First-principles data

| formula | symmetry | case | method | remark | result | experiment |
|---|---|---|---|---|---|---|
| IrCoRhV | Pmmm, no. 47 | biaxial ε_∥ = -1.6%, (001) plane | DFT-r2SCAN | - | longest distance from Co to its first shell of neighbours 2.651 Å; strain normal to the (001) plane 1.323 % | - |
| AuFe4Mo | F-43m, no. 216 | biaxial ε_∥ = -1%, (001) plane | DFT-r2SCAN | doubtful | density of states within about 0.2 eV of the Fermi level 0.721 states/eV per atom; spin polarisation near the Fermi level -21.33 %; largest spin moment on one atom 2.506 μB; energy relative to the unstrained cell 2.356 meV/atom; mean in-plane stress, positive in tension -2.760 GPa | - |
| Sn3AuPd5 | P63/mcm, no. 193 | - | DFT-PBEsol | - | lowest optical phonon at the zone centre (negative if imaginary) -33.60 cm⁻¹ | - |
| MoCs3O3H3 | R3, no. 146 | - | DFT-HSE06 | - | theoretical band gap 4.11 eV | - |
| InGaAs2 | P3m1 | +2.4% biaxial strain in the (10-10) plane | DFT-PBEsol | - | volume 26.3 Å³ per atom | - |
| Mo5Nb2 | R-3m, no. 166 | - | MS0 | - | density of states within about 0.2 eV of the Fermi level 0.479 states/eV per atom | - |
| AlFeCu2O4 | P-3m1, no. 164 | +3% (10-10) biaxial strain, out-of-plane dimension fixed | PET-OMat-S (machine-learned potential) | - | energy relative to the unstrained cell 19.21 meV/atom; mean in-plane stress, positive in tension 6.077 GPa | - |
| Pt2Mo | P6/mmm, no. 191 | - | MACE-MPA-0 (machine-learned potential) | - | volume 15.5 Å³ per atom | Pt2Mo (Immm): volume = 15.06 Å³/atom (diffraction) |
| Y3Mn2In3 | P-62m | - | DFT-PBEsol | doubtful: the k-mesh, or the interpolation on it, may be too coarse | lattice constant a 7.318 Å; lattice constant c 3.925 Å | - |
| CHN5Te3 | Cc | - | rVV10 | - | volume 17.6 Å³ per atom | - |
| NbCo6Ni5 | Cmmm | - | PBEsol+DMFT | - | largest lasting moment of a d shell in the paramagnet 0.923 μB; largest instantaneous moment of a d shell 1.738 μB; mass enhancement of the quasiparticles 2.325 | - |
| Ru3Zr3Ge2Si | P-62m, no. 189 | - | DFT-r2SCAN | - | volume 16.2 Å³ per atom | - |